Calculated properties

BiGaInAs [P-4m2, No. 115], m/n superlattice, m = 2, n = 2
functional: PET-MAD-S 1.6 (machine-learned potential)
ΔHf: -0.17 eV per atom

MnMoIr6 [P-6m2], 1 + 1 superlattice
functional: PET-OMat-S (machine-learned potential)
ΔHf: -0.26 eV per atom

SnZnTi6 [P4/mmm, No. 123], m/n superlattice, m = 2, n = 2
functional: TM
remark: doubtful: it includes the strain energy of another functional's geometry
ΔHf: -0.24 eV per atom

Cd2HgMgSe4 [P2221, No. 17], m/n superlattice, m = 2, n = 2
functional: MGGAC
average electron effective mass: 0.16 mₑ

TaTi3 [Pmmn, No. 59]
functional: r2SCAN
electronic density of states near the Fermi level (within about 0.4 eV): 1.226 states/eV per atom

Cu2LaCaSi2Ge2 [Cm, No. 8], m/n superlattice, m = 2, n = 2
functional: PBEsol
electronic density of states near the Fermi level (within about 0.4 eV): 0.323 states/eV per atom

Zn4CuCaBaGe3 [Pmm2, No. 25], m/n superlattice, m = 1, n = 1
functional: HSE06
ΔHf: -0.33 eV per atom

Cd2ScLaCs2S6 [Amm2, No. 38], m/n superlattice, m = 2, n = 2
functional: PBEsol
median of the optical transition energies: 5.428 eV

AuSrP [I-4m2, No. 119]
functional: HSE12s
electronic density of states near the Fermi level (within about 0.4 eV): 0.126 states/eV per atom

AlOs4 [I4/m, No. 87]
functional: optPBE-vdW
electronic density of states near the Fermi level (within about 0.4 eV): 1.001 states/eV per atom

SnGeS4 [I-4, No. 82], m/n superlattice, m = 1, n = 1
functional: WC
average electron effective mass: 0.33 mₑ

Sc3Bi2Te [P-3m1]
functional: PET-OMAD-S (machine-learned potential)
bulk elastic modulus: 64 GPa

cubic inverse perovskite Sr3SiO
functional: PBEsol
V/N: 24.8 Å^3/atom
experiment: Sr3SiO (Pnma): volume = 25.54 Å³/atom (diffraction)

Al2GaInSb2As2 [P2, No. 3], m/n superlattice, m = 1, n = 1
functional: PBEsol
electronic density of states near the Fermi level (within about 0.4 eV): 0.362 states/eV per atom

PdRu [P-6m2], 1 + 1 superlattice
functional: r2SCAN
electronic density of states near the Fermi level (within about 0.4 eV): 1.350 states/eV per atom

NbTaCSe2, two-dimensional structure, bilayer, parallel stacking, Se over Se
functional: rev-vdW-DF2
interlayer binding energy Eb of the two sheets: 0.278 J/m²

NbSeS [R3m], 1 + 1 superlattice
functional: r²SCAN+D3(BJ)
D_calc: 5.379 g/cm^3
mean nearest-neighbour distance: 2.514 Å
lattice constant a: 3.422 Å
c-axis lattice parameter: 18.62 Å
mean nearest-neighbour (NN) distance of sulfur for a coordination number of 3: 2.472 Å
mean nearest-neighbour (NN) distance of selenium for a coordination number of 3: 2.598 Å

tetragonal GeP
functional: RPA@r²SCAN
ΔHf: 0.09 eV per atom
experiment: GeP (C2/m): formation enthalpy = -21 kJ/mol, or -0.109 eV/atom (298.15 K)

InGdO3 [P3m1, No. 156], m/n superlattice, m = 1, n = 1
functional: r2SCAN
average electron effective mass: 0.29 mₑ

Bi2AuCuSr4 [P4/nmm, No. 129], m/n superlattice, m = 2, n = 2
functional: HSE06
theoretical electronic band gap: 0.43 eV

Cu2PtLa [R3m, No. 160]
functional: r2SCAN
electronic density of states near the Fermi level (within about 0.4 eV): 0.417 states/eV per atom

SnGeO4 [Cmmm, No. 65]
functional: r2SCAN
median of the optical transition energies: 10.22 eV

CaPt2Sb2 [P4/nmm]
functional: PBEsol
electronic density of states near the Fermi level (within about 0.4 eV): 0.459 states/eV per atom

MgRu2CoC [P4/mmm]
functional: HSE06
electronic density of states near the Fermi level (within about 0.4 eV): 0.422 states/eV per atom

RhCuCo4Ti2 [P4/mmm, No. 123], m/n superlattice, m = 2, n = 2
functional: TM
electronic density of states near the Fermi level (within about 0.4 eV): 0.875 states/eV per atom
spin polarization around the Fermi energy: -42.04 %
largest atomic spin magnetic moment: 1.113 μ_B

MoCs2I6 [P-3m1, No. 164]
functional: PBEsol
ΔHf: -1.01 eV per atom

Ga2AuPdZr2 [P-3m1, No. 164], m/n superlattice, m = 2, n = 2
functional: PBEsol
V/N: 17.2 Å^3/atom

CsCl-type PdSc
functional: PBEsol
theoretical electronic band gap: 0.00 eV
experiment: band gap = 0 eV (CsCl type, a metal, no gap)

BiMg2Ba2SbH2 [P4mm, No. 99], m/n superlattice, m = 1, n = 1
functional: PET-OMat-S (machine-learned potential)
isotropic shear modulus μ (Hill approximation): 19.36 GPa
aggregate Young's modulus Y (VRH): 47.07 GPa
highest phonon frequency at q = 0 for the cell used in the calculation: 715.9 cm^-1
Poisson's ratio from the Hill-averaged bulk and shear moduli: 0.216
polycrystalline longitudinal sound velocity: 3.225 km s⁻¹
isotropic aggregate VS: 1.941 km s⁻¹

GaPt2V [P63/mmc, No. 194]
functional: PBEsol
magnetic moment per atom: 0.06 Bohr magnetons per atom

RhIr2Co2 [P4/m, No. 83], m/n superlattice, m = 1, n = 1
functional: MS-B86bl
theoretical electronic band gap: 0.00 eV

galena (PbS)
functional: PBEsol
polycrystalline longitudinal sound velocity: 3.678 km s⁻¹
isotropic aggregate VS: 2.072 km s⁻¹
ΘD (elastic): 232.7 K
experiment: longitudinal speed of sound = 3.77 km/s (galena, mean value for mineral), transverse speed of sound = 1900 m/s, or 1.9 km/s (300 K, ultrasonic pulse-echo), Debye temperature = 227 K (200 K, calorimetric)